Computed values

Formula & Space group & Case & Functional & Remark & Result & expt. \\
\hline
Pb2TeO5 & C2/c, #15 & - & DFT-PBEsol & - & mean atomic volume 14.7 Å³ per atom & volume 14.66 Å³/atom (diffraction) \\
MoSTe & - & isolated sheet & DFT-PBEsol & doubtful & CBM depth below vacuum 3.36 eV & - \\
wurtzite gallium arsenide & - & - & GFN1-xTB (tight binding) & - & isotropic shear modulus μ (Hill approximation) 27.46 GPa; Young's modulus (Voigt–Reuss–Hill average) 70.26 GPa; single-crystal elastic constant C11 94.37 GPa; single-crystal elastic constant C12 35.76 GPa; single-crystal elastic constant C13 25.39 GPa; single-crystal elastic constant C33 116.3 GPa & GaAs (F-43m): shear modulus 48.7 GPa, Young's modulus 117 GPa \\
ZrOHCl & Pmm2, #25 & +0.8% biaxial strain in the (001) plane & DFT-PBE & - & mean atomic volume 14.5 Å³ per atom & - \\
Cs2SiSe3 & C2/m, #12 & +1.8% shear strain between [001] and [010] & DFT-PBEsol & - & effective mass of electrons 1.20 m_e & - \\
β-cristobalite SiO2 & I-42d & - & HSE06@PBE & - & calculated direct gap Eg,dir 7.540 eV & SiO2 (P42/mnm): optical gap 8.75 eV (single crystal, 290 K, optical absorption threshold) \\
germanium dioxide (GeO2) & Fddd, #70 & - & rigid-ion Morse (force field) & - & mean atomic volume 17.1 Å³ per atom & GeO2 (P42/mnm): volume 9.26 Å³/atom (diffraction) \\
MoTaSi2 & R-3m, #166 & - & DFT (r2SCAN) & - & mean atomic volume 16.2 Å³ per atom & - \\
Ca3Fe2O6 & I4/mmm, #139 & - & rigid-ion Morse (force field) & - & mean atomic volume 12.3 Å³ per atom & - \\
silver lanthanum tungstate (LaAgW2O8) & C2/m, #12 & -1% biaxial strain in the (001) plane & DFT-PBEsol & - & a-axis length 10.20 angstrom; lattice parameter b 11.02 angstrom; unit cell dimension c 7.333 angstrom; ρ 7.620 g/cm3; average nearest-neighbour interatomic distance 1.925 angstrom; minimum first-shell coordination distance d_min of O 1.779 angstrom & - \\
wurtzite Si0.5Ge0.5 & P63mc, #186 & - & AM05 & - & mean atomic volume 21.5 Å³ per atom & - \\
nickel phosphorus trisulfide (NiPS3) & C2/m, #12 & +1.2% uniaxial strain along [010] & DFT (LDA) & not the ground state & net magnetic moment μ 0.00 μ_B/atom & - \\
ordered GeS0.4Se0.6 & Immm, #71 & at 0.5 GPa & DFT-PBEsol & - & a-axis length 3.855 angstrom; lattice parameter b 5.461 angstrom; unit cell dimension c 19.29 angstrom; ρ 5.434 g/cm3; average nearest-neighbour interatomic distance 2.705 angstrom; minimum first-shell coordination distance d_min of S 2.671 angstrom & - \\
Cd5Se2Te3 & R3m & +1.12% shear strain between [1-100] and [11-20] & PBEsol+D3 & - & strain energy per atom 0.165 meV/atom; tangential stress 0.162 GPa & - \\
FeCoAl2 & Pmc21, #26 & - & DFT-PBE & - & heat of formation -0.29 eV/atom & - \\
bismuth telluride (Bi2Te3) & R-3m, #166 & - & SevenNet-l3i5+D3(BJ) (machine-learned potential) & - & mean atomic volume 33.6 Å³ per atom & volume 33.95 Å³/atom (diffraction) \\
SiSSe & - & isolated sheet & DFT-PBE & without LO-TO splitting & ω_max(Γ) 520 1/cm & - \\
CdInAlSe4 & - & isolated sheet, on the lattice of CdInAlS4 & TPSS & - & calculated direct gap Eg,dir 0.668 eV & - \\
Zn4S3O & Cm, #8 & +2.4% biaxial strain in the (010) plane & PBEsol+D3 & - & calculated energy band gap 0.55 eV & - \\
ordered Ge0.5Sn0.5I2 & - & isolated sheet, +0.75% biaxial strain in its plane & HSE06+D3(BJ) & - & calculated energy band gap 2.49 eV & - \\
ordered Ga0.2Al0.8P & I-4m2, #119 & +1% biaxial strain in the (001) plane & GFN1-xTB (tight binding) & - & mean atomic volume 21.9 Å³ per atom & - \\
PbSnP2 & R3m, #160 & +4.5% biaxial strain in the (0001) plane, other dimensions held & r2SCAN+D3(BJ) & - & calculated direct gap Eg,dir 0.440 eV & - \\
Zn5Sn & R32, #155 & at 15 GPa & DFT-PBE & - & a-axis length 4.520 angstrom; unit cell dimension c 15.56 angstrom; ρ 8.060 g/cm3; average nearest-neighbour interatomic distance 2.574 angstrom; minimum first-shell coordination distance d_min of Sn 2.656 angstrom; distance from tin to the furthest atom in its first coordination sphere 2.656 angstrom & - \\
alpha-GeTe & R3m & -1% biaxial strain in the (11-20) plane & DFT-PBE & - & strain energy per atom 1.332 meV/atom; average in-plane stress (tensile positive) -0.761 GPa & - \\
tetragonal lead titanate & P4mm, #99 & -3.6% biaxial strain in the (001) plane, other dimensions held & hybrid DFT (HSE06) & - & calculated energy band gap 2.68 eV & - \\
ordered CdS0.2Te0.8 & R3m, #160 & - & DFT-PBEsol & - & mean atomic volume 32.2 Å³ per atom & - \\
BaHg2As2 & I4/mmm, #139 & - & DFT-PBEsol & - & mean atomic volume 25.4 Å³ per atom & - \\
MoVS4 & P-3m1, #164 & - & DFT-PBE & - & calculated energy band gap 0.00 eV & - \\
Ba2TiSnO6 & P4/mmm, #123 & +2% uniaxial strain along [001], other dimensions held & DFT-PBEsol & - & effective mass of electrons 0.39 m_e & - \\
ordered Ta0.5Nb0.5O2 & Cmmm, #65 & at 10 GPa & DFT (r2SCAN) & - & D(E) averaged from about 0.2 eV below to about 0.2 eV above EF 0.432 states/eV per atom & - \\
PtCu3 & C2/m & -0.75% biaxial strain in the (100) plane & DFT-PBEsol & - & mean atomic volume 12.3 Å³ per atom & - \\
Sn2CGe & Pmn21, #31 & - & DFT-PBEsol & - & mean atomic volume 21.4 Å³ per atom & - \\